DFT results

WC gives Al<sub>3</sub>PdTaTi [Amm2] an atomic volume of 16 Å³ per atom.

HSE06 hybrid DFT predicts that BiIn<sub>6</sub>Ca<sub>3</sub>Sb<sub>2</sub> [C2/m] has an atomic volume of 28 Å³ per atom.

HISS predicts that Zr2Ge [I4/mcm] has an atomic volume of 20 Å³ per atom.

r2SCAN+D3(BJ) gives ZnCa<sub>3</sub> [P-6m2] an atomic volume of 35 Å³ per atom.

GGA-PBEsol predicts that Ag<sub>2</sub>Pt<sub>5</sub>Pd [P2/m] has an atomic volume of 15 Å³ per atom.

HSE06 hybrid DFT predicts that wurtzite MnO (remark: not the ground state) has an atomic volume of 14 Å³ per atom. Measurements on MnO (P63mc) find a volume of 13.26 Å³/atom (diffraction).

r2SCAN+SOC predicts that Cu<sub>3</sub>Ba [R-3m] has an atomic volume of 21 Å³ per atom.

BLYP predicts that ordered Mg<sub>0.8</sub>Zn<sub>0.2</sub>Se [R3m] (at 1.5 GPa) has an atomic volume of 26 Å³ per atom.